{"compound": "R8 Sn", "space_group": "R-3", "system": "(11-20) surface, 7.0 Å film, hydrogen-capped", "method": "r2SCAN", "E_vac − E_VBM [eV]": 4.9}
{"compound": "D022 TiAl3", "space_group": "I4/mmm", "method": "PBEsol", "unit-cell edge length a [Å]": 3.812, "c lattice constant [Å]": 8.552, "theoretical density [g cm⁻³]": 3.442, "avg. NN distance rNN [Å]": 2.696, "min. internuclear distance [Å]": 2.696, "expt.": "a = 3.84, c = 8.596 Å (tI8), density 3.3 g/cm³"}
{"compound": "2H-AgCoO2", "space_group": "P63/mmc", "system": "(11-20) surface, 7.2 Å film", "method": "r2SCAN", "remark": "doubtful: it includes the strain energy of another functional's geometry", "surface energy γ [J m⁻²]": 1.7}
{"compound": "AgCoSi4", "space_group": "No. 166", "method": "PBEsol", "formation energy per atom [eV atom⁻¹]": -0.1}
{"compound": "MoNb3Ta4C6", "space_group": "No. 6", "method": "PBEsol", "theoretical density [g cm⁻³]": 11.58, "avg. NN distance rNN [Å]": 2.165, "unit-cell edge length a [Å]": 5.378, "b-axis lattice constant [Å]": 3.102, "c lattice constant [Å]": 10.22, "conventional unit-cell parameter β [degrees]": 100.1}
{"compound": "(11-20)-oriented ordered Hg0.5Zn0.5Se surface", "space_group": "No. 160", "system": "slab thickness = 6.2 Å", "method": "PBEsol", "electron affinity (EA) [eV]": 4.4}
{"compound": "(010)-oriented Ga5InAs6 surface", "space_group": "No. 8", "system": "slab thickness = 6.1 Å", "method": "PBEsol", "E_vac − E_VBM [eV]": 5.1}
{"compound": "InAlK2Te4", "space_group": "No. 121", "method": "PBEsol", "atomic volume [Å^3/atom]": 32}
{"compound": "Zn4Cd2S3Se3", "space_group": "No. 8", "method": "MACE-MPA-0 (machine-learned potential)", "formation energy per atom [eV atom⁻¹]": -0.7}
{"compound": "ordered Ge0.9Sn0.1", "space_group": "No. 160", "method": "PW91", "electronic DOS in a window of about ±0.4 eV centered on the Fermi energy [states/eV per atom]": 0.057}
{"compound": "CoAl", "system": "(001) film, about 12 Å thick (on the ordered crystal's own axes), with Ag for the outermost Al", "method": "optB86b-vdW", "workfunction [eV]": 4.7}
{"compound": "Y2CO", "space_group": "R-3m", "system": "(10-10) surface, 5.0 Å film", "method": "r2SCAN", "electronic DOS in a window of about ±0.2 eV centered on the Fermi energy [states/eV per atom]": 0.342}
{"compound": "GeBi2Te4", "space_group": "R3m", "system": "sheet, 1 layer", "method": "PW91", "remark": "doubtful", "electron affinity (EA) [eV]": 5.0}
{"compound": "(001)-oriented rock-salt BaSe surface", "space_group": "No. 225", "system": "slab thickness = 13.1 Å", "method": "HSE06@PBE", "electron affinity (EA) [eV]": 2.1, "expt.": "BaSe (cubic, Fm-3m): electron affinity 0.95 eV (298 K)"}
{"compound": "graphite (C)", "space_group": "No. 194", "method": "rVV10", "atomic volume [Å^3/atom]": 9, "expt.": "volume 8.82 Å³/atom (diffraction)"}
{"compound": "NiCoSi4", "space_group": "No. 123", "method": "RPBE", "remark": "doubtful", "electronic DOS in a window of about ±0.4 eV centered on the Fermi energy [states/eV per atom]": 0.232}
{"compound": "(100)-oriented TiSiO4 surface", "space_group": "No. 65", "system": "slab thickness = 6.3 Å", "method": "HSEsol", "calculated band gap [eV]": 4.8}
{"compound": "NiAs-type NiSb", "system": "neutral Va_Sb defect, 48-atom host supercell, Sb-rich regime", "method": "PBE", "ΔEf [eV]": 2.0}
{"compound": "ordered Hf0.8Zr0.2Se2", "space_group": "No. 12", "system": "isolated sheet, 2-layer", "method": "r2SCAN", "electron affinity (EA) [eV]": 5.0}
{"compound": "Tl3AsSeS2", "space_group": "No. 8", "method": "MACE-MPA-0 (machine-learned potential)", "atomic volume [Å^3/atom]": 30}
{"compound": "wurtzite AlN", "space_group": "No. 186", "system": "Sn_Al defect, site fraction 1/18", "method": "MS2", "calculated widest DOS gap near the Fermi level EF [eV]": 3.105, "calculated ε(lowest unoccupied) − ε(highest occupied) [eV]": 0.000, "expt.": "undoped AlN (wurtzite, P63mc): band gap 6.2 eV (300 K, direct)"}
{"compound": "Ti4S2Te5Se", "system": "isolated sheet", "method": "PBE", "remark": "doubtful", "workfunction [eV]": 4.6}
{"compound": "TaVN2", "space_group": "P3m1", "method": "LDA", "atomic volume [Å^3/atom]": 11}
{"compound": "beta-GaS", "space_group": "No. 194", "system": "isolated sheet, 1 layer thick", "method": "PBE+D3(BJ)", "cleaving energy [J m⁻²]": 0.3}
{"compound": "Ga2FeMnF10", "space_group": "No. 12", "method": "SevenNet-l3i5 (machine-learned potential)", "atomic volume [Å^3/atom]": 14}
{"compound": "rock-salt HfC", "space_group": "No. 225", "system": "vanadium incorporated on the hafnium sublattice, site fraction 1/16", "method": "PBE", "remark": "doubtful", "substitution energy E_sub [eV]": 1.9}
{"compound": "Zn2HgCdSeS3", "space_group": "No. 6", "method": "MACE-MPA-0+D3(BJ) (machine-learned potential)", "bulk elastic modulus [GPa]": 61}
{"compound": "(010)-oriented Sc2LuN3 surface", "space_group": "No. 71", "system": "slab thickness = 6.9 Å", "method": "PBE", "surface energy γ [J m⁻²]": 1.2}
{"compound": "TiSi", "space_group": "No. 65", "system": "Hf_Ti defect, 12.5% Hf substitution", "method": "r2SCAN", "unit-cell edge length a [Å]": 3.673, "b-axis lattice constant [Å]": 4.228, "c lattice constant [Å]": 3.813, "average distance from the dopant site to its 12 nearest neighbors [Å]": 2.812, "lattice volume change on a per-atom basis [%]": 2.778}
{"compound": "Al4BSbAs4", "space_group": "No. 44", "method": "PBE0@PBE", "calculated band gap [eV]": 2.3}
{"compound": "(10-10)-oriented 1T-PdTe2 surface", "system": "slab thickness = 14.2 Å", "method": "WC", "remark": "doubtful: it includes the strain energy of another functional's geometry", "surface energy γ [J m⁻²]": 0.7}
{"compound": "(11-20)-oriented Al2InAs3 surface", "space_group": "No. 156", "system": "slab thickness = 6.2 Å", "method": "PBE", "electron affinity (EA) [eV]": 4.8}